crystal, symmetry, method, average volume per atom [Å^3/atom], measured
scandium indium bismuth oxide Sc₃InBi₂O₄, Amm2, PBEsol, 17, -
cesium rubidium gold phosphide CsRbAuP, Ama2, r²SCAN, 33, -
Fe₂CoNi₅ intermetallic, Cmmm, PBEsol, 11, -
calcium yttrium oxide CaY₂O₄, Cmcm, LDA, 13, -
RuPt3Cu2Al2, Fmmm, BEEF-vdW, 14, -
potassium magnesium silver selenide KMgAgSe₂, P2/c, PET-OMat-S (machine-learned potential), 29, -
CaSrZnBi2, Cmc21, PBEsol, 31, -
potassium iron arsenide KFeAs, P4/nmm, PBEsol, 25, -
Ti₃NbIr₄Co₄ intermetallic, Imm2, r²SCAN, 13, -
Cu₃Ru₃Nb₂ intermetallic, P-3m1, PBEsol, 14, -
zinc cadmium nitride ZnCdN₁₂, P1, SOGGA, 15, -
C40 TaSi2, P6422, PBEsol, 14, volume = 14.47 Å³/atom (diffraction)